DFT results

* CoInB2O6 [R-3, No. 148]: r²SCAN+U clamped-ion dielectric permittivity ε(∞) 4.42, ionic contribution to the dielectric constant 4.29, optical refractive index 2.10, optical anisotropy Δn 0.216, electronic zero-frequency reflectivity R(0) 0.126, αel 11.6 Å³ per formula unit
* Li2VO6P [Pna21, No. 33]: DFT-HSE06 clamped-ion dielectric permittivity ε(∞) 3.12, optical refractive index 1.77, optical anisotropy Δn 0.063, electronic zero-frequency reflectivity R(0) 0.077, αel 10.0 Å³ per formula unit
* LiFeSiO4 [Pc]: DFT-HSE06 clamped-ion dielectric permittivity ε(∞) 2.98, optical refractive index 1.73, optical anisotropy Δn 0.180, electronic zero-frequency reflectivity R(0) 0.071, αel 7.87 Å³ per formula unit
* AlPO4 [P63mc, No. 186]: DFT-r2SCAN (remark: has imaginary modes) clamped-ion dielectric permittivity ε(∞) 1.95, optical refractive index 1.40, optical anisotropy Δn 0.002, electronic zero-frequency reflectivity R(0) 0.027, αel 6.04 Å³ per formula unit, frequency of the highest polar LO mode 1289 cm-1 [measured: AlPO4 (P3221): electronic permittivity = 2.35 (along c, optical value quoted from Weber's handbook); AlPO4 (berlinite, P3121): refractive index = 1.524 (at 589 nm)]
* C10H8Cl2MnN2 [Pban]: DFT-HSE06 clamped-ion dielectric permittivity ε(∞) 3.09, optical refractive index 1.76, optical anisotropy Δn 0.329, electronic zero-frequency reflectivity R(0) 0.075, αel 24.5 Å³ per formula unit
* BaCN2 [R-3m, No. 166]: DFT-r2SCAN clamped-ion dielectric permittivity ε(∞) 3.10, ionic contribution to the dielectric constant 5.72, optical refractive index 1.76, optical anisotropy Δn 0.386, electronic zero-frequency reflectivity R(0) 0.076, αel 8.04 Å³ per formula unit
* AgLaTeSe [P21/c, No. 14]: r²SCAN and r²SCAN+rVV10 clamped-ion dielectric permittivity ε(∞) 10.4, ionic contribution to the dielectric constant 11.4, optical refractive index 3.23, optical anisotropy Δn 0.223, electronic zero-frequency reflectivity R(0) 0.277, αel 19.2 Å³ per formula unit
* SrMo2O11Se2 [P-1, No. 2]: DFT-HSE06 clamped-ion dielectric permittivity ε(∞) 3.62, optical refractive index 1.90, optical anisotropy Δn 0.288, electronic zero-frequency reflectivity R(0) 0.097, αel 25.8 Å³ per formula unit
* SnCrAgS4 [Imma, No. 74]: DFT-HSE06 clamped-ion dielectric permittivity ε(∞) 7.61, optical refractive index 2.76, optical anisotropy Δn 0.031, electronic zero-frequency reflectivity R(0) 0.219, αel 23.6 Å³ per formula unit
* BaSeF6 [R-3m, No. 166]: DFT-r2SCAN (remark: has imaginary modes) clamped-ion dielectric permittivity ε(∞) 2.59, optical refractive index 1.61, optical anisotropy Δn 0.017, electronic zero-frequency reflectivity R(0) 0.054, αel 10.2 Å³ per formula unit, frequency of the highest polar LO mode 561 cm-1
* KErS2 [R-3m]: r²SCAN and r²SCAN+rVV10 clamped-ion dielectric permittivity ε(∞) 4.49, ionic contribution to the dielectric constant 6.26, optical refractive index 2.12, optical anisotropy Δn 0.247, electronic zero-frequency reflectivity R(0) 0.129, αel 12.8 Å³ per formula unit
* CaSr2BaSe4 [P2/m, No. 10]: DFT-HSE06 clamped-ion dielectric permittivity ε(∞) 4.77, optical refractive index 2.18, optical anisotropy Δn 0.006, electronic zero-frequency reflectivity R(0) 0.138, αel 32.7 Å³ per formula unit
* UCd2O5 [C2/c, No. 15]: DFT-r2SCAN clamped-ion dielectric permittivity ε(∞) 4.48, ionic contribution to the dielectric constant 9.91, optical refractive index 2.12, optical anisotropy Δn 0.073, electronic zero-frequency reflectivity R(0) 0.128, αel 15.0 Å³ per formula unit
* BeCd2O3 [Cmc21, No. 36]: DFT-r2SCAN clamped-ion dielectric permittivity ε(∞) 4.53, ionic contribution to the dielectric constant 6.68, optical refractive index 2.13, optical anisotropy Δn 0.027, electronic zero-frequency reflectivity R(0) 0.130, αel 9.33 Å³ per formula unit
* Ni2CaO4 [Pbcm, No. 57]: DFT-HSE06 clamped-ion dielectric permittivity ε(∞) 6.83, optical refractive index 2.61, optical anisotropy Δn 0.143, electronic zero-frequency reflectivity R(0) 0.199, αel 11.1 Å³ per formula unit
* MgLa6Ge2Se14 [P3, No. 143]: r²SCAN and r²SCAN+rVV10 clamped-ion dielectric permittivity ε(∞) 7.61, ionic contribution to the dielectric constant 8.67, optical refractive index 2.76, optical anisotropy Δn 0.040, electronic zero-frequency reflectivity R(0) 0.219, αel 100 Å³ per formula unit
* perovskite ZrLaO2N: DFT-r2SCAN clamped-ion dielectric permittivity ε(∞) 6.27, ionic contribution to the dielectric constant 62.2, optical refractive index 2.50, optical anisotropy Δn 0.219, electronic zero-frequency reflectivity R(0) 0.184, αel 10.7 Å³ per formula unit
* CsVF4 [P2/c]: DFT-HSE06 clamped-ion dielectric permittivity ε(∞) 2.37, optical refractive index 1.54, optical anisotropy Δn 0.025, electronic zero-frequency reflectivity R(0) 0.045, αel 7.42 Å³ per formula unit
* WCa3O6 [R-3, No. 148]: DFT-HSE06 clamped-ion dielectric permittivity ε(∞) 3.51, optical refractive index 1.87, optical anisotropy Δn 0.036, electronic zero-frequency reflectivity R(0) 0.092, αel 15.1 Å³ per formula unit
* ZrVO4F [C2/m]: DFT-r2SCAN clamped-ion dielectric permittivity ε(∞) 4.14, ionic contribution to the dielectric constant 10.8, optical refractive index 2.04, optical anisotropy Δn 0.105, electronic zero-frequency reflectivity R(0) 0.116, αel 11.5 Å³ per formula unit
* Ni3ZnO7 [R-3, No. 148]: DFT-HSE06 clamped-ion dielectric permittivity ε(∞) 7.57, optical refractive index 2.75, optical anisotropy Δn 1.069, electronic zero-frequency reflectivity R(0) 0.218, αel 18.1 Å³ per formula unit
* InSbSe [Pm]: r²SCAN and r²SCAN+rVV10 clamped-ion dielectric permittivity ε(∞) 7.80, ionic contribution to the dielectric constant 2.02, optical refractive index 2.79, optical anisotropy Δn 0.403, electronic zero-frequency reflectivity R(0) 0.223, αel 16.6 Å³ per formula unit
* PtNiF6 [R-3, No. 148]: PBEsol+U clamped-ion dielectric permittivity ε(∞) 3.24, ionic contribution to the dielectric constant 1.79, optical refractive index 1.80, optical anisotropy Δn 0.048, electronic zero-frequency reflectivity R(0) 0.082, αel 9.89 Å³ per formula unit
* Sr4N2S [Cmcm, No. 63]: DFT-r2SCAN clamped-ion dielectric permittivity ε(∞) 5.92, ionic contribution to the dielectric constant 20.0, optical refractive index 2.43, optical anisotropy Δn 0.115, electronic zero-frequency reflectivity R(0) 0.174, αel 24.1 Å³ per formula unit